crystal  symmetry  system  method  remark  result  experimental value
Pb₇S₂Te₅  P1̄  point defect In_{Pb} (next to 3 S and 3 Te), 1/14 substitution  HSE06  -  calculated largest eigenvalue gap in the neighborhood of the Fermi level 0.462 eV; calculated energy separation between the highest filled and lowest empty states 0.000 eV  -
HfZrNb2N4  P-1  O substituting for N (next to 1 Hf, 3 Nb and 2 Zr), 1 in 16  r2SCAN  -  substitution energy -1.3 eV  -
Ca2SiO4  C2/c  -  MACE-MPA-0 (machine-learned potential)  -  volume per atom 14 Å3/atom  Ca2SiO4 (P21/c): volume = 12.38 Å³/atom (diffraction)
ScVO₃(112̄0) surface  R3̄  t_film = 10.3 Å  r2SCAN  -  max. atomic spin moment m_s 1.839 μB  -
Pd12Zn3Bi  P4/mmm  -  AM05  -  density of states within about 0.4 eV of the Fermi energy 0.772 states/eV per atom  -
Rb₂BaSn₂Se₄(010) surface  C2/m  t_film = 8.5 Å  HSE06  -  conduction band minimum below the vacuum level 2.3 eV  -
CaTiIr₂Ge  I4̄m2  -  r2SCAN+D3(BJ)+SOC  -  density of states within about 0.2 eV of the Fermi energy 0.583 states/eV per atom  -
ZnVF5  C2/c  neutral F vacancy (site 2 of 3), 28-atom cell  r2SCAN+rVV10  -  total magnetic moment per cell 9 μB; max. atomic spin moment m_s 2.164 μB  -
FrScSe₂(112̄0) surface  P6₃/mmc  t_film = 6.0 Å  N12-SX  -  E_vac − E_VBM 4.0 eV  -
rhombohedral graphite (C)  R-3m  Li substituting for C, 1 in 50  r2SCAN+rVV10  -  substitution energy 6.6 eV  -
V₇Ru  Im3̄m  neutral point defect v_{Ru}, supercell size: 32 atoms, chemical potential limit: Ru-rich  HSE06  doubtful: it includes the strain energy of another functional's geometry  formation enthalpy 4.8 eV  -
Y₃AlSe₂  Immm  -  LDA  -  volume per atom 23 Å3/atom  -
Hf₄IrZn₃  Pmmm  neutral point defect V_{Hf} (next to 6 Hf, 2 Ir and 6 Zn), 32-atom supercell, elemental reference states  r2SCAN  -  formation enthalpy 1.4 eV  -
ordered In₀.₄Ga₀.₆As₀.₂Sb₀.₈  Imm2  -  PET-OMAD-S (machine-learned potential)  -  volume per atom 30 Å3/atom  -
ordered HfSnS₂.₅Se₁.₅  P3m1  neutral point defect Hfᵢ, 48-atom supercell, elemental reference states  r2SCAN+D3(BJ)  doubtful  formation enthalpy -1.2 eV  -
ThPd2Ge2  I4/mmm  (100) surface, 4.3 Å film  r2SCAN  -  density of states within about 0.2 eV of the Fermi energy 0.597 states/eV per atom  -
Mo3Cu4Al4  Cm  Au substituting for Cu (site 4 of 4), 1 in 12  HSE06  -  density of states within about 0.4 eV of the Fermi energy 0.317 states/eV per atom  -
FeCo8Ni  Pm  Ag substituting for Fe, 1 in 4  r2SCAN  -  density of states within about 0.4 eV of the Fermi energy 0.812 states/eV per atom; DOS spin polarization near E_F -70.02 %; total magnetic moment per cell 68.03 μB; max. atomic spin moment m_s 2.920 μB  -
Sr2CuNi3Sb4  C222  -  PBEsol  -  lattice parameter a 6.321 Å; b 6.334 Å; c lattice constant 10.20 Å  -
ordered HfS₁.₇₅Se₀.₂₅  Cm  two-dimensional structure, 1-layer  rVV10  -  energy of cleavage 0.4 J/m²  -
CsAgTeCl₆(112̄0) surface  P312  t_film = 10.4 Å  PBEsol  -  surface formation energy 0.2 J/m²  -
LaSnSbO₆(112̄0) surface  P312  t_film = 10.7 Å  MACE-MPA-0 (machine-learned potential)  -  surface formation energy 1.2 J/m²  -
AgCu₆  I4/mmm  point defect Zn_{Ag}, 1/5 substitution  PBEsol  -  density of states within about 0.4 eV of the Fermi energy 0.292 states/eV per atom  -
NaMg₂InSe₄(100) surface  I4̄2m  t_film = 12.5 Å  HISS  -  conduction band minimum below the vacuum level 4.0 eV  -